With HSE06, we obtain for a Si_Ga center (site 1 of 2) in trigonal Al3GaN4 (space group P3m1) (25% Si) a calculated largest energy gap near the Fermi level of 2.390 eV and a calculated occupied-unoccupied gap of 0.000 eV. In experiments on Al3GaN4 (alloy, P63mc), the band gap is 5.2 eV (film, doped, 295 K, photoluminescence).
Calculations on a (111) film of CaSr3 (about 14 Å thick) with RPBE yield a work function Φ of 2.62 eV.
With r2SCAN, we obtain for trigonal Cu2HfP2 (0001) (space group P-3m1) (12.2 Å film) a DOS within ~0.2 eV of EF of 0.137 states/eV per atom.
Calculations on cubic indium mononitride (110) (5.4 Å film) with r2SCAN yield a γ_surf of 1.57 J m⁻².
With PBE, we obtain for a neutral Vac_Ge center (site 1 of 2) in trigonal Si3CGe2 (space group P3m1) (24-atom cell, from the pure elements) (remark: doubtful: it includes the strain energy of another functional's geometry) an E_f of 0.63 eV.
Calculations on rhombohedral HgCd (11-20) (space group R-3m) (7.1 Å film) with PBE yield a mean nearest-neighbour (NN) spacing of 3.030 Å, a z_max − z_min of the slab's atomic positions of 5.960 Å and a shortest interatomic distance of 2.975 Å.
With PBEsol, we obtain for hexagonal Ba2PtAuAs2 (11-20) (space group P-6m2) (6.6 Å film) a mean nearest-neighbour (NN) spacing of 2.731 Å, a z_max − z_min of the slab's atomic positions of 4.815 Å and a shortest interatomic distance of 2.421 Å.
Calculations on a neutral Xe_i center in monoclinic Ge3Si5 (space group Pm) (32-atom cell) with PBEsol yield a displacement d_max of the most displaced host atom of 1.638 Å.
Calculations on a free-standing 2D crystal of Ta3CrTe8 with LDA (remark: not the ground state) yield a mean nearest-neighbour (NN) spacing of 2.669 Å, a thickness between the outermost atoms of 3.934 Å, a cell parameter a of 3.542 Å, a lattice constant b of 12.26 Å and a mean interatomic distance between tellurium and its 3 nearest neighbouring atoms of 2.739 Å.
Calculations on cubic perovskite KMgF3 (space group Pm-3m) with PBE yield an ε∞ (isotropic average) of 2.050, a n_avg (long-wavelength limit, mean over directions) of 1.432 and a birefringence Δn (ne − no) of 0.000. Experimentally, KMgF3 (Pm-3m) has an electronic permittivity of 2.04 (cubic perovskite) and a refractive index of 1.404 (powder, at 589 nm, grain immersion).
With LDA, we obtain for rhombohedral K2ClBr (11-20) (space group R-3m) (6.6 Å film) an ionization energy of 5.73 eV.
Calculations on a neutral H_i center in hexagonal close-packed titanium (36-atom cell, from the pure elements) with PBE yield an E_f of -0.40 eV.
Calculations on the (10-10) surface of RhB (space group P63/mmc) (11.6 Å film) with PBEsol yield a mean nearest-neighbour (NN) spacing of 2.081 Å, a z_max − z_min of the slab's atomic positions of 10.51 Å and a shortest interatomic distance of 1.952 Å.
Calculations on a neutral Vac_O center (site 2 of 2) in hexagonal silicon(IV) oxide (space group P6322) (36-atom cell) with HSE06@PBE yield a calculated largest energy gap near the Fermi level of 6.751 eV and a calculated occupied-unoccupied gap of 6.751 eV. When undoped SiO2 (amorphous) is measured, the band gap is 8.9 eV (approximate).
Calculations on rhombohedral MgCdTe2 (space group R3m) with SCAN yield a calculated smallest direct gap of 1.643 eV.
Calculations on a neutral Mn_Li center in rhombohedral Li2MgMn3O8 (space group R-3m) (28-atom cell, from the pure elements) with r2SCAN+rVV10 (remark: doubtful: it includes the strain energy of another functional's geometry) yield an E_f of 0.77 eV.
With PBEsol, we obtain for orthorhombic titanium orthosilicate (space group Pmc21) (remark: without LO-TO splitting) a top zone-centre optical mode of 1147 1/cm.
With PBEsol, we obtain for γ-lithium aluminium oxide (001) (6.3 Å film) an ionization energy of 6.39 eV.
Calculations on Pb substituting for Al in AlAs (space group Imm2) (under -1.5% of biaxial strain in the (110) plane, 1 in 16) with RPBE (remark: doubtful: the moment doesn't fit the electron count, so bands are partly filled on this k-mesh) yield a M_tot per cell of 0.850 μB and a maximum site-projected spin moment of 0.086 μB.
With LDA, we obtain for monoclinic cobalt monoaluminide (001) (space group C2/m) (15.5 Å film) (remark: doubtful: it includes the strain energy of another functional's geometry) a γ_surf of 2.25 J m⁻².
With r2SCAN, we obtain for CoNiSi4 (space group Pmmn) a ΔEf of -0.43 eV per atom.
Calculations on orthorhombic HfSnO4 (010) (space group Cmmm) (3.4 Å film) with PBE yield a γ_surf of 1.92 J m⁻².
With SevenNet-0+D3(BJ) (machine-learned potential), we obtain for rhombohedral GaInO3 (space group R-3) a cell volume per atom of 11.4 Å^3/atom. In the lab, GaInO3 (P63/mmc) shows a volume of 11.42 Å³/atom (diffraction).
With revPBE, we obtain for a Rh_Fe center in rhombohedral CoFe (space group R-3m) (1 in 16) a DOS within ~0.4 eV of EF of 1.209 states/eV per atom, a spin polarisation in the vicinity of the Fermi level of -41.35 % and a maximum site-projected spin moment of 2.456 μB.
Calculations on Ni3In2Sb2 (space group C2/m) with PBE yield a cell parameter a of 12.24 Å, a lattice constant b of 4.114 Å, a unit-cell edge length c of 5.418 Å, a crystal density of 8.347 g/cm3, a mean nearest-neighbour (NN) spacing of 2.630 Å and a β (conventional cell) of 108.7 deg.
With PBEsol, we obtain for δ-caesium lead triiodide a cell parameter a of 10.42 Å, a lattice constant b of 4.761 Å, a unit-cell edge length c of 17.65 Å, a crystal density of 5.464 g/cm3, a mean nearest-neighbour (NN) spacing of 3.292 Å and a shortest interatomic distance of 3.077 Å. When it is measured, a = 8.864, b = 12.484, c = 8.578 Å (295 K, diffraction, on the paper's own axes).
With HSE06, we obtain for an Al_Mg center in zinc-blende magnesium selenide (12.5% Al) (remark: doubtful: the moment doesn't fit the electron count, so bands are partly filled on this k-mesh) a calculated largest energy gap near the Fermi level of 2.583 eV, a calculated occupied-unoccupied gap of 0.000 eV, a M_tot per cell of 0.750 μB and a maximum site-projected spin moment of 0.103 μB. When undoped MgSe (zinc blende, F-43m) is measured, the band gap is 4.05 eV (300 K).
With SCAN, we obtain for trigonal HfTi2N3 (10-10) (space group P-3m1) (10.6 Å film) a work function Φ of 4.12 eV.
Calculations on a neutral S_Se center in rhombohedral Zn3S2Se (space group R3m) (24-atom cell) with PBE0@PBE yield a calculated largest energy gap near the Fermi level of 3.621 eV and a calculated occupied-unoccupied gap of 3.621 eV.
With r2SCAN+D3(BJ), we obtain for a neutral Ga vacancy (4-fold site) in inverse spinel MgGa2O4 (space group Imma) (28-atom cell) a M_tot per cell of 3 μB and a maximum site-projected spin moment of 0.679 μB.
With PBE, we obtain for CuPt-ordered GaAlAs2 (11-20) (4.0 Å film) (remark: doubtful: it includes the strain energy of another functional's geometry) a γ_surf of 0.54 J m⁻².
Calculations on MoPt2-type VPt2 (100) (9.6 Å film) with PBE yield a mean nearest-neighbour (NN) spacing of 2.573 Å, a z_max − z_min of the slab's atomic positions of 8.073 Å and a shortest interatomic distance of 2.414 Å.